DFT results

Formula, Space group, System, measured, Theory, Remark, Calculated band gap [eV]
tetragonal Sc3BC3, P4/mmm, "(110) face, 7.0 Å thick film", -, PBEsol, -, 0.00
tetragonal ScGe, I4_1/amd, "(001) face, 10.0 Å thick film", -, HSE06, -, 0.00
tetragonal CsKPdH4, I-4m2, -, -, HSE06, -, 3.68
Ca3Mg2In2, -, "(001) film, about 10 Å thick (on the ordered crystal's own axes), with Sr for the outermost Ca", -, r2SCAN, -, 0.00
orthorhombic Ca4Zn3, Fmmm, -, -, GAM, -, 0.00
Cu3Sn, -, "(001)-oriented film, thickness ≈ 10 Å, Al substituted for the outermost Sn", -, HSE06, -, 0.00
orthorhombic MgCu2SiS2Se2, Fmm2, "(110) face, 8.3 Å thick film", -, HSE06, -, 1.81
Mg3H4Si2O9, P31m, "sheet, 2 layers", -, rVV10, -, 0.00
Pt2Co3NiCu2Ru8, I4mm, -, -, r2SCAN, doubtful: the cell isn't fully relaxed, 0.00
tetragonal K2NaNbSe4, I-42m, "(100) face, 4.0 Å thick film", -, HSE06, -, 2.75
Pt2PdIn4, R-3m, "(10-11) surface, 10.8 Å film", -, HISS, -, 0.00
tetragonal PH4I, P4/nmm, "two-dimensional structure, N = 2 layers", -, TASK, -, 4.57
rhombohedral La2RhSe, R-3m, "(11-20) face, 4.1 Å thick film", -, PBEsol, -, 0.00
monoclinic SrLaCuSe3, P2_1/m, "(010) face, 8.2 Å thick film", -, HSE06, -, 2.52
hexagonal Zr6RuSe2, P-62m, -, -, AM05, -, 0.00
hexagonal YPdZn, P-62m, -, -, HSE06, -, 0.00
tetragonal Rh4Zn3Sb, I4/mmm, "(100) face, 4.3 Å thick film", -, HSE06, -, 0.00
orthorhombic Cd3Hg2SeTe4, Imm2, "(100) face, 9.1 Å thick film", -, HSE06, -, 1.65
trigonal Na2BaFeV2O8, P-3m1, -, -, r2SCAN, -, 0.00
orthorhombic Cu2GeS2Te, Imm2, -, -, HSE06, -, 1.03
MgSc2Ir, Fm-3m, -, -, sX-LDA, -, 0.00
triclinic Rb2Bi2O5, P1, -, -, HSE06, "doubtful: the cells may differ in a second way, such as a distortion that only some of them made, so their differences needn't come from the stated change", 3.04
tetragonal Fe2CoB2, P4/mbm, "(101) face, 5.0 Å thick film", -, HSE06, -, 0.00
Li2BaAs2, I4/mmm, "(100) surface, 13.5 Å film", -, PBEsol, doubtful: the gap is so narrow that the bands may be crossed or inverted, 0.13
hexagonal CoPt2, P-62m, "(10-10) face, 12.6 Å thick film", -, HSE06, -, 0.00
monoclinic PtNb2Te6, C2/m, "two-dimensional structure, N = 2 layers", -, BEEF-vdW, -, 0.00
trigonal Cd2ZnSe3, P31m, -, "Cd2ZnSe3 (alloy, P63mc): band gap 1.99 eV (295 K, photoluminescence)", PBEsol, -, 0.64
monoclinic Ag2SiS3, P2_1/c, -, -, ωB97X, -, 7.34
orthorhombic FeCo5Ni12, Cmmm, "(010) face, 10.5 Å thick film", -, HSE06, -, 0.00
Ga2In2B2AsSb5, Pmm2, -, -, r2SCAN, doubtful: the gap is so narrow that the bands may be crossed or inverted, 0.03
triclinic CuC3NH4I, P-1, "two-dimensional structure, 1 ML", -, r²SCAN+D4+SOC, -, 0.96
Mg6Si2SO, C2/m, -, -, HSE06, -, 0.31